Calculated properties

revPBE+D3 gives Mn4Nb2O9 (P-3c1, trigonal) (remark: D3 may have made this false) a spin moment of Mn of 3.96 μB. Experimentally, it has an ordered moment of 5 μB (ordered corundum, for Mn).
revTPSS predicts that Ti2GeC MAX phase (P63/mmc, hexagonal) has an isotropic shear modulus of 118 GPa, an isotropic Young's modulus of 286 GPa, an isotropic Poisson's ratio of 0.217, an elastic constant C11 of 307 GPa, an elastic constant C12 of 80.7 GPa and an elastic constant C13 of 107 GPa.
MS2 predicts that CoPS3 (C2/m, monoclinic) has a spin moment of Co of 0.87 μB. As measured, it has an ordered moment of 3.36 μB (monoclinic layered, single crystal, for Co, 4 K, single-crystal neutron diffraction).
PBE+D3 gives hexagonal LaBr3 (P63/m, hexagonal) a lattice constant a of 7.931 Å and a lattice constant c of 4.496 Å. Measurements on it find a = 7.97, c = 4.51 Å (Y(OH)3 type).
r2SCAN0 gives orthorhombic Sb2S3 a Debye temperature of 192 K. Experimentally, it has a Debye temperature of 310 K (orthorhombic).
optB88-vdW gives FeSb2O4 (P42/mbc, tetragonal) a spin moment of Fe of 3.32 μB. When it is measured, the ordered moment is 3.8 μB (for Fe, 4.2 K).
DFT (PBE) predicts that cubic CsPbCl3 (Pm-3m, cubic) has an isotropic shear modulus of 9.32 GPa, an isotropic Young's modulus of 24.5 GPa, an isotropic Poisson's ratio of 0.312, an elastic constant C11 of 48.8 GPa, an elastic constant C12 of 8.1 GPa and an elastic constant C13 of 8.1 GPa. Experiment gives it a shear modulus of 5.67 GPa (cubic perovskite, single crystal, 323 K, isotropic Hill average from single-crystal elastic constants, ultrasonic pulse) and a Poisson's ratio of 0.373 (cubic perovskite, 323 K, Hill average of single-crystal constants, pulse ultrasonic elastic constants).
vdW-DF2 gives InBr (Cmcm) a lattice constant a of 4.684 Å, a lattice constant b of 13.255 Å and a lattice constant c of 4.931 Å. In experiments on it, a = 4.46, b = 12.39, c = 4.73 Å (diffraction, on the paper's own axes).